crystal & symmetry & case & theory & remark & result & expt. \\
\hline
rhombohedral Co$_3$PdSi$_4$ (cobalt palladium silicide) & R3 & neutral antisite palladium on the silicon sublattice (next to 6 Co, 1 Pd and 6 Si), 32-atom simulation cell & DFT-PBEsol & doubtful: the average over energy may be far from the value at the Fermi level itself, and can even change the other way & density of states N(E) averaged over approximately E$_F$ ± 0.4 eV 0.371 states/eV per atom & - \\
tetragonal BaO$_2$ & - & - & HSE06@PBE & - & calculated E$_g$^dir 3.947 eV & - \\
zircon-type ScAsO4 & I41/amd & (110) surface, 4.8 Å film & DFT (LDA) & - & ionisation energy 8.02 eV & - \\
rhombohedral ordered GeTe$_{0.25}$Se$_{0.75}$ & R3m & - & SCAN & doubtful: it includes the strain energy of another functional's geometry & E$_f$ -0.13 eV per atom & - \\
tetragonal RuAl$_2$ intermetallic & I4/mmm & (100) slab, 15.6 Å thick film & r2SCAN+rVV10 & doubtful: it includes the strain energy of another functional's geometry & specific surface energy 2.95 J m-2 & - \\
cubic ordered CaZr$_{0.5}$Ti$_{0.5}$O$_3$ & Fm-3m & - & DFT (r2SCAN) & doubtful & directionally averaged hole effective mass (harmonic mean) 1.241 m₀ & - \\
rhombohedral AlInO$_3$ (aluminum indium oxide) & R3c & (11-20) slab, 10.3 Å thick film & HSE06@PBE & - & conduction band minimum below the vacuum level 4.48 eV & - \\
monoclinic KAgSiO$_3$(001) surface & C2/c & 10.0 Å thick film & DFT (r2SCAN) & - & ionisation energy 4.06 eV & - \\
hexagonal MoCrAlC (molybdenum chromium aluminum carbide) & P6$_3$mc & neutral antisite aluminum on the molybdenum sublattice, 32-atom simulation cell & DFT-PBEsol & - & average outward displacement of the defect's nearest neighbors -0.024 angstrom; greatest distance moved by any host atom 0.077 angstrom & - \\
monoclinic In$_4$GaAlN$_6$ (indium gallium aluminum nitride) & Cm & - & DFT (r2SCAN) & - & ρ$_{calc}$ 6.397 g/cm3; mean NN distance 1.998 angstrom; a-axis lattice constant 5.908 angstrom; length of lattice vector b 10.25 angstrom; cell parameter along the c axis 5.484 angstrom; β angle of the conventional unit cell 90.05 ° & - \\
monoclinic HfVS$_4$ (hafnium vanadium sulfide) & C2/m & - & optB88-vdW & - & density of states N(E) averaged over approximately E$_F$ ± 0.2 eV 0.485 states/eV per atom; spin polarization near the Fermi level 81.63 %; highest spin moment of any atom 1.000 μB & - \\
monoclinic Ti$_2$BC & P2$_1$/m & - & PET-OMat-S (machine-learned potential) & - & modulus of rigidity (Hill average) 135.2 GPa; E$_{VRH}$ 331.8 GPa & - \\
rhombohedral ordered CrCl$_{1.5}$Br$_{1.5}$ & R3 & - & rev-vdW-DF2 & - & a-axis lattice constant 6.151 angstrom; cell parameter along the c axis 17.66 angstrom; ρ$_{calc}$ 3.875 g/cm3; mean NN distance 2.408 angstrom; average interlayer spacing 5.887 angstrom & - \\
LaNi2SiGe & Fmm2 & - & PET-OMat-S (machine-learned potential) & - & enthalpy of mixing ΔH$_{mix}$ from the I4/mmm end members LaNi$_2$Ge$_2$ and LaNi$_2$Si$_2$ -0.338 meV/atom & - \\
orthorhombic Te$_3$CrO$_{12}$ & Pmm2 & - & DFT-PBE & doubtful & calculated bandgap energy 0.00 eV & - \\
orthorhombic ordered Sn$_{0.5}$Ge$_{0.5}$Se & Pmc2$_1$ & atomically thin sheet, N = 3 layers & rev-vdW-DF2 & - & mean NN distance 2.640 angstrom; out-of-plane distance between the outermost atoms 14.10 angstrom; average interlayer spacing 5.626 angstrom & - \\
orthorhombic Pd$_2$Pt$_4$Ge$_3$ (palladium platinum germanide) & Amm2 & - & MS2 & - & calculated bandgap energy 0.00 eV & - \\
hexagonal LiCdSn intermetallic & P6$_3$/mmc & zinc-for-tin substitution, 8.33% Zn doping & DFT-PBE & - & density of states N(E) averaged over approximately E$_F$ ± 0.4 eV 0.310 states/eV per atom & - \\
rhombohedral AlH$_3$ (aluminum hydride) & R-3c & (11-20) slab, 11.2 Å thick film & PBEsol+D3(BJ) & doubtful: it includes the strain energy of another functional's geometry & specific surface energy 0.87 J m-2 & - \\
In & I4/mmm & - & DFT (r2SCAN) & - & volume per atom 26.3 Å³ per atom & volume = 26.02 Å³/atom (diffraction) \\
trigonal NbMoS$_3$Se & P3m1 & arsenic-for-selenium substitution, 1 of 4 replaced & GFN1-xTB (tight binding) & doubtful: it relaxed to a cell whose proportions differ from the given one's by over 8% & density of states N(E) averaged over approximately E$_F$ ± 0.4 eV 0.598 states/eV per atom & - \\
InGa2Sb3 & Imm2 & (100) surface, 4.4 Å film & DFT-PBE & - & ionisation energy 4.60 eV & - \\
rutile TiO$_2$(001) surface & P4$_2$/mnm & 8.9 Å thick film & DFT-PBEsol & - & conduction band minimum below the vacuum level 3.97 eV & TiO2 (rutile, P42/mnm): electron affinity = 4 eV (single crystal, derived from Au barrier height, assuming effective mass 9 m0, Au Schottky barrier) \\
tetragonal ordered Sn$_{0.5}$Si$_{0.25}$Ge$_{0.25}$C & P-4m2 & gallium-for-tin substitution, 1 of 8 replaced & DFT (r2SCAN) & - & calculated largest gap near E$_F$ 1.493 eV; calculated HOMO-LUMO gap 0.000 eV & - \\
monoclinic PdZrWS$_6$ (palladium zirconium tungsten sulfide) & Cm & atomically thin sheet, 1L nanosheet & PBE+D3(BJ) & - & mean NN distance 2.405 angstrom; out-of-plane distance between the outermost atoms 3.707 angstrom; a-axis lattice constant 3.259 angstrom; length of lattice vector b 18.21 angstrom & - \\
tetragonal CoNiCu intermetallic & I4mm & neutral antisite nickel on the cobalt sublattice, 27-site supercell, all Δμ = 0 relative to the elemental phases & SCAN & doubtful: it includes the strain energy of another functional's geometry & energy of formation 0.00 eV & - \\
theta-Al2O3 & C2/m & (100) surface, 5.7 Å film & DFT (LDA) & - & ionisation energy 7.29 eV & - \\
WZ InP(11-20) surface & - & 8.4 Å thick film & DFT-PBE & - & conduction band minimum below the vacuum level 3.98 eV & InP (F-43m): electron affinity = 4.4 eV (approximate value) \\
rhombohedral Bi & R-3m & (11-20) surface, 9.1 Å film & AM05 & doubtful & density of states N(E) averaged over approximately E$_F$ ± 0.2 eV 0.256 states/eV per atom & - \\
CoPd & P-6m2 & (11-20) surface, 8.0 Å film & DFT-PBEsol & - & magnetization M 1.12 μB per atom & - \\
rhombohedral FePd intermetallic & R-3m & (11-20) slab, 5.4 Å thick film & DFT-PBE & - & density of states N(E) averaged over approximately E$_F$ ± 0.2 eV 0.856 states/eV per atom; spin polarization near the Fermi level -70.05 %; highest spin moment of any atom 3.049 μB & - \\
orthorhombic Ag$_2$S (silver sulfide) & Cmcm & iodine-for-sulfur substitution, 1 of 8 replaced & PW91 & doubtful: it includes the strain energy of another functional's geometry & substitution energy E$_{sub}$ 1.07 eV & - \\